Within r²SCAN, the (11-20) surface of BaSnO3 [R-3] (5.7 Å film) is found to have a surface energy per unit area of 0.73 J/m^2.
Ta3WMn2 [P4/mmm] was studied in MACE-MPA-0 (machine-learned potential), where its GH equals 105.2 GPa, its Young's modulus E in the Hill approximation equals 280.4 GPa, its c11 equals 453.6 GPa, its c12 equals 188.7 GPa, its c13 equals 192.9 GPa and its c33 equals 453.9 GPa.
Within rev-vdW-DF2, a (100) film of VWRu (about 8 Å thick) is found to have an electronic density of states near the Fermi level (within about 0.2 eV) of 0.998 states/eV per atom.
Within PBEsol, the (100) surface of paramontroseite vanadium(IV) oxide (d_slab = 13.9 Å) is found to have a magnetization M of 0.33 μB per atom.
Within r²SCAN, tetragonal NiIr4Y5 [P4/mmm] is found to have an enthalpy of formation of -0.77 eV atom⁻¹.
Within HSE06, monoclinic HfLa2CaO6 [P21/c] is found to have an a-axis lattice constant of 5.772 Å, a b-axis length of 5.995 Å, a lattice parameter c of 10.14 Å, a density of 6.802 g/cc, an average nearest-neighbor distance of 2.164 Å and an interaxial angle β in the conventional cell of 124.5 deg.
Within r²SCAN, neutral Au_V in tetragonal AuV [P4/nmm] (32-atom simulation cell, V-rich chemical potentials) is found to have a ΔEf of 0.25 eV.
triclinic Cu6Pt5 [P1] was studied in BEEF-vdW, where its electronic density of states near the Fermi level (within about 0.4 eV) equals 0.698 states/eV per atom.
rhombohedral LuYLa2O6 [R3] was studied in OFR2, where its average electron effective mass equals 0.59 mₑ.
Ca_Np in monoclinic neptunium disilicide [C2/c] (1 out of 8) was studied in MACE-MPA-0 (machine-learned potential), where its substitutional energy equals -0.07 eV.
Within PET-MAD-S 1.6 (machine-learned potential), the (010) surface of monoclinic Sn5In4 [C2/m] (d_slab = 7.2 Å) is found to have a surface energy per unit area of 0.38 J/m^2.
A (10-10) film of AuCaSb (thickness ≈ 8 Å) was studied in HSE06, where its calculated band gap Eg equals 0.64 eV.
Within BLYP, Nb2CrMn [P4/mmm] is found to have an electronic density of states near the Fermi level (within about 0.4 eV) of 0.747 states/eV per atom.
Within HSE06, tetragonal GaFeMn2N [P4/mmm] is found to have a maximum local spin moment of 3.023 μ_B.
Cu substituting for Sn in ilmenite-type ZnSnO3 [R-3] (1 in 8) was studied in r2SCAN0 (remark: doubtful), where its calculated largest energy gap near the Fermi level equals 2.350 eV. In experiments on undoped ZnSnO3 (R-3), the optical gap is 3.7 eV (at an unstated temperature, by optical absorption).
rhombohedral In4PAs3 [R-3m] was studied in SG4 (remark: doubtful: it includes the strain energy of another functional's geometry), where its enthalpy of formation equals -0.04 eV atom⁻¹.